Simulation summary

- tetragonal InAgSe2, uniaxial [001] strain of +0.8%: GW (G0W0 from HSE06) threshold energy for strong absorption (10 per micrometer) 2.288 eV, reflectance (589 nm) 24.07 %, n(589 nm) 2.870, extinction coefficient at 589 nm 0.379, n(193 nm) 2.272, extinction coefficient at 193 nm 1.468 [lab value: unstrained InAgSe2 (chalcopyrite, I-42d): refractive index 2.62 (at 10600 nm)]
- Ga2NiCo4Ir in R-3m, #166: SevenNet-l3i5 (machine-learned potential) K0 210 GPa
- SrScAlSe4 in P4/nbm: GGA-PBEsol formation energy from the elements -1.45 eV/atom
- AlZnHf2 in Pmmm, #47: HSE near-Fermi-level density of states (DOS, window half-width ≈ 0.2 eV) 0.576 states/eV per atom, mean carrier speed at the Fermi energy 3.654 10⁵ m/s, isotropic shear modulus μ (Hill approximation) 50.43 GPa, Young's modulus (Voigt–Reuss–Hill average) 131.3 GPa, Hill-averaged Poisson ratio 0.302, speed of sound (longitudinal, polycrystalline) 4.197 km s⁻¹
- YLaSiN2O2 in P3m1, #156: LAK V/N 17.1 Å^3/atom
- C2H8ZnN2O4Te2 in P21/c, #14, at p = 8 GPa: r2SCAN+rVV10 unit-cell parameter a 7.216 Å, b-axis lattice constant 9.411 Å, cell length c 6.024 Å, volumetric mass density 3.715 g/cm^3, mean NN distance 1.175 Å, mean bond length between the Zn site and its 6 nearest neighbours 2.077 Å
- Sr2CuNi3P4 in P-4m2: WC near-Fermi-level density of states (DOS, window half-width ≈ 0.2 eV) 0.465 states/eV per atom
- AlNi3 in Cmmm, #65: HSE isotropic aggregate VS 3.068 km s⁻¹, elastic Debye temperature θD 460.5 K [lab value: AlNi3 (Pm-3m): Debye temperature 462 K (from elastic constants, from measured elastic constants)]
- HgMg2O3 in P2/m, #10: HSE calculated direct gap Eg,dir 1.096 eV
- α-Sn, sheared by +1.5% between the [001] and [110] axes: rev-vdW-DF2 calculated E_gap 0.00 eV [lab value: unstrained Sn (Fd-3m): band gap 0 eV (at an unstated temperature)]
- WPBi in I4/mmm: SCAN+rVV10 (remark: doubtful: it includes the strain energy of another functional's geometry) formation energy from the elements 0.06 eV/atom
- PbZn3Te4 in R3m: HSE calculated direct gap Eg,dir 1.833 eV
- Mg2Si3 in Pnnm, #58: HSE calculated E_gap 0.00 eV
- PbBr4 in C2/c, #15, at p = 8 GPa: rVV10 (remark: doubtful: the gap is so narrow that the bands may be crossed or inverted) calculated direct gap Eg,dir 0.100 eV
- SnSrSb2O8 in C2/m, #12: SevenNet-l3i5 (machine-learned potential) (remark: without LO-TO splitting) highest optical phonon frequency at Γ 778 1/cm
- Al3ReTi2Sc2 in I-4m2, #119: PET-OMat-S (machine-learned potential) V/N 17.2 Å^3/atom
- Lu2S2Te in Immm, #71: PET-OMat-S (machine-learned potential) V/N 28.4 Å^3/atom
- RhMnHfGe in F-43m, #216: BEEF-vdW V/N 14.8 Å^3/atom
- Au3PdSr4 in Pmm2, #25: r²SCAN longest Au bond length in the first coordination shell 3.344 Å
- Sb2Se2S in R3m, #160: r2SCAN+rVV10 (remark: without LO-TO splitting) highest optical phonon frequency at Γ 258 1/cm
- Cs4TiO4 in C2/m: r²SCAN formation energy from the elements -1.83 eV/atom
- ZrSnO3 in P4mm, #99: GGA-PBEsol (remark: without LO-TO splitting) highest optical phonon frequency at Γ 579 1/cm
- Cd5S2Se2Te in P1, #1, Cm atomic arrangement with 47% mixed pairs: GGA-PBEsol V/N 22.2 Å^3/atom
- Pt10NbTi in C2/m, #12: GGA-PBEsol V/N 15.1 Å^3/atom